DFT results

Within PBEsol, HfGeSi2O8 (space group #44) (+2% biaxial strain in the (001) plane) is found to have a cell parameter a of 6.290 Å, a length of lattice vector b of 6.523 Å, a cell length c of 5.743 Å, a ρ_calc of 6.135 g/cm3, an average nearest-neighbor distance of 1.817 Å and a minimum distance from Si to its nearest neighbors of 1.755 Å.
Within PBE, SrMnCu9P4 (space group C2/m) is found to have a cell parameter a of 23.36 Å, a length of lattice vector b of 3.855 Å, a cell length c of 9.622 Å and a conventional-cell β of 95.00 °.
HfTiTa2Si8 (space group Pm) (-2.4% biaxial strain in the (001) plane) was studied in r2SCAN, where its cell parameter a equals 6.965 Å, its length of lattice vector b equals 3.499 Å, its cell length c equals 7.405 Å, its ρ_calc equals 7.696 g/cm3, its average nearest-neighbor distance equals 2.472 Å and its minimum distance from Ti to its nearest neighbors equals 2.527 Å.
GeBi2Sb2Te7 (space group #164) (-4.5% uniaxial strain along [11-20]) was studied in rev-vdW-DF2, where its cell parameter a equals 4.329 Å, its cell length c equals 24.31 Å, its ρ_calc equals 7.051 g/cm3, its average nearest-neighbor distance equals 3.032 Å, its minimum distance from Sb to its nearest neighbors equals 3.000 Å and its longest Sb–neighbour distance in the first coordination sphere equals 3.190 Å.
Within r2SCAN, Rh3Si2 (space group P-3m1) (-1% biaxial strain in the (0001) plane) is found to have a cell parameter a of 3.928 Å, a cell length c of 5.123 Å, a ρ_calc of 8.852 g/cm3, an average nearest-neighbor distance of 2.385 Å, a minimum distance from Si to its nearest neighbors of 2.359 Å and a longest Si–neighbour distance in the first coordination sphere of 2.712 Å.
Within PBE, MnCoP (space group P-62m) (+2.4% biaxial strain in the (0001) plane) is found to have a cell parameter a of 5.985 Å, a cell length c of 3.368 Å, a ρ_calc of 6.907 g/cm3, an average nearest-neighbor distance of 2.315 Å, a minimum distance from Mn to its nearest neighbors of 2.421 Å and a longest Mn–neighbour distance in the first coordination sphere of 2.709 Å.
grattarolaite (Fe3PO7) (-1.2% biaxial strain in the (0001) plane) was studied in PBE (remark: not the ground state), where its cell parameter a equals 8.087 Å, its cell length c equals 7.090 Å, its ρ_calc equals 3.852 g/cm3, its average nearest-neighbor distance equals 1.761 Å, its minimum distance from P to its nearest neighbors equals 1.548 Å and its longest P–neighbour distance in the first coordination sphere equals 1.589 Å. As measured, unstrained Fe3PO7 (R3m) has a density of 4.06 g/cm³ (single crystal, 298 K, X-ray diffraction). As measured, unstrained Fe3PO7 (rhombohedral, hexagonal setting, R3m) has a = 8.006, c = 6.863 Å (300 K, powder X-ray diffraction).
InAg3 (space group #65) was studied in PBEsol, where its cell parameter a equals 3.120 Å, its length of lattice vector b equals 4.957 Å, its cell length c equals 9.500 Å, its ρ_calc equals 9.910 g/cm3 and its average nearest-neighbor distance equals 2.810 Å.